First-principles data

1. BaPH (space group R3m): PBEsol bulk modulus B0 36 GPa
2. ordered Cd0.6Mg0.4S0.8Se0.2 (space group R3m): PBEsol bulk modulus B0 57 GPa
3. ordered YSb0.2As0.8 (space group Immm): SevenNet-l3i5 (machine-learned potential) bulk modulus B0 72 GPa
4. GeHfO4 (space group Cmmm): vdW-DF bulk modulus B0 196 GPa; vs experimental value: GeHfO4 (I41/a): bulk modulus = 242 GPa
5. ordered Hf0.75Ti0.25S2 (space group R-3m): PET-OMAD-S (machine-learned potential) bulk modulus B0 45 GPa
6. NiS (space group Fm-3m): PET-OMAD-S (machine-learned potential) bulk modulus B0 157 GPa; vs experimental value: NiS (NiAs type, P63/mmc): bulk modulus = 156 GPa (isothermal, powder XRD)
7. Sc2YAlN4 (space group P3m1): LDA+SOC bulk modulus B0 153 GPa
8. SrCdZn2Sn (space group Imm2): PET-MAD-S 1.6 (machine-learned potential) bulk modulus B0 48 GPa
9. Ge2Sc2S2Te3 (space group R3m): rVV10 bulk modulus B0 44 GPa
10. WB2 (tungsten diboride) (space group Pmmn): PBEsol bulk modulus B0 324 GPa; vs experimental value: WB2 (P63/mmc): bulk modulus = 349 GPa (powder, ultrasonic)
11. ordered Rb0.8Cs0.2H (space group R-3m): PBEsol bulk modulus B0 12 GPa
12. Mo3S5Te (space group P3m1): rVV10 bulk modulus B0 51 GPa